Computed values

Formula  Symmetry  System  experiment  Theory  Result
tetragonal MnPt₅As  P4/mmm  -  -  time-dependent LDA  energy loss at the strongest EEL peak by time-dependent density functional theory 28.5 eV
tetragonal LaLuPd₂Si₆  P4mm  element: Pd  -  r2SCAN, initial state alone  mean initial-state Pd 3d5/2 core-level binding energy 337.09 eV; range of initial-state Pd 3d5/2 binding energies across sites 0.25 eV
LiBO2  I-42d  -  -  PET-MAD, harmonic (on a structure that the potential relaxed and DFT didn't)  MLIP-predicted lowest ω_opt(Γ) (< 0 if imaginary) 303 cm-1; ML-potential frequency of the top Gamma-point phonon excluding the LO shift 961 cm-1; lowest phonon frequency at cell-doubling wavevectors from a machine-learning potential (negative if imaginary) 154 cm-1; largest imaginary phonon frequency from a machine-learning potential (given as negative, 0 if none) 0 cm-1; maximum phonon frequency (machine-learning potential) 1227 cm-1; MLIP-predicted mean phonon wavenumber 607 cm-1
NaMnF3  R3c  -  NaMnF3 (Pnma): volume = 12.76 Å³/atom (diffraction)  r2SCAN+U  cell volume per atom 13.0 Å³ per atom
orthorhombic GaTeCl  Cmc2₁  -  -  HSE06  calculated minimum direct band gap 3.23 eV
monoclinic TlPb₂S₂Br  C2/m  gap: own, wavelength: 589, thickness: 500  -  r2SCAN+rVV10  calculated absorption onset offset E_onset − E_g 0.36 eV; calculated Kane energy at the minimum direct band gap 0.10 eV; polarization anisotropy of the absorption onset 0.37 eV; absorption coefficient at 589 nm 3.86 per μm; maximum theoretical power conversion efficiency (PCE) of a solar absorber layer 500 nm thick 21.9 %; refractive index at 589 nm 3.62
Rb4HgP2  R-3m  -  -  r2SCAN+rVV10  E_f -0.46 eV atom⁻¹
LiBTe2  I-42d  -  -  r2SCAN+rVV10  calculated density 4.89 g/cm³; decomposition energy (negative if stable) 176 meV atom⁻¹; atomisation energy per atom 3.50 eV atom⁻¹
orthorhombic RbIBr₂  Pnma  -  -  DD-RSH-CAM with spin-orbit coupling  calculated E_g 3.99 eV
monoclinic CdV₂O₆  C2/m  -  volume = 12.01 Å³/atom (diffraction)  PBE0  cell volume per atom 14.4 Å³ per atom
monoclinic Ba₄O₃(O₂)  Pm  -  -  r2SCAN  ε_∞ 3.79; minimum optical phonon frequency at q = 0 50 cm-1; maximum phonon frequency ω_max at Γ (with NAC) 927 cm-1; average polar-mode frequency ⟨ω⟩ 143 cm-1
tetragonal perovskite BaZrS₃  -  -  -  r2SCAN  ε_∞ 8.39